EV93 run on M'-YTaO4, lead substituting for yttrium, 1 in 4 finished: calculated largest eigenvalue gap in the neighborhood of the Fermi level = 2.777 eV, calculated energy of the lowest unoccupied state relative to the highest occupied state = 0.000 eV [experiment: YTaO4 (P2/c): optical gap 5.1 eV (at an unstated temperature, from absorption and luminescence, on a powder)]
MACE-MPA-0 (machine-learned potential) run on Ag1 In2 Mn1 S3 Se1 (space group Cm) finished: polycrystalline transverse sound velocity = 1.536 km s⁻¹, Debye temperature derived from elastic moduli = 174.8 K
HISS run on RbKSe5 (space group Cm), (010) surface, 16.8 Å film finished: calculated direct band gap = 2.043 eV
LDA run on Au1 Co3 Sn2 (space group P-3m1), (10-10)-oriented surface, 14.9 Å film finished: magnetization M = 0.35 Bohr magnetons per atom
PBEsol run on Cd1 Hg1 Mg2 Se4 (space group Cm), (010)-oriented surface, 8.6 Å film finished: electron affinity = 4.24 eV
r2SCAN run on La5Zn2Te (space group I4/mcm), neutral Zn-on-Te antisite, 32-atom cell, from the pure elements finished: defect formation energy = 2.88 eV
DD-r2SCANH run on InAl3P2As2 (space group P3m1), Se substituting for P (next to 1 Al and 3 In), 1 in 18 (remark: doubtful) finished: net spin magnetic moment per cell = 1 μB
MACE-MPA-0 (machine-learned potential) run on chalcopyrite CuAlS2, phosphorus substituting for aluminum, 1 in 8 finished: substitution energy E_sub = 3.87 eV
MS1 run on Y6In2CO (space group Fm-3m), neutral In interstitial, 30-atom cell, from the pure elements (remark: doubtful: it includes the strain energy of another functional's geometry) finished: defect formation energy = 3.62 eV
PBEsol run on As1 Ca2 Mg1 Sb1 (space group Cmc2_1), (100)-oriented surface, 8.8 Å film finished: calculated direct band gap = 0.684 eV
HSE06 run on Sn1 Ta1 Ti2 (space group P4/mmm) (remark: doubtful: it includes the strain energy of another functional's geometry) finished: formation energy = -0.28 eV per atom
r2SCAN+rVV10 run on Hf1 Ni2 Ti1 (space group P2_1/m), (100)-oriented surface, 14.2 Å film finished: D(E) averaged from about 0.2 eV below to about 0.2 eV above EF = 0.656 states/eV per atom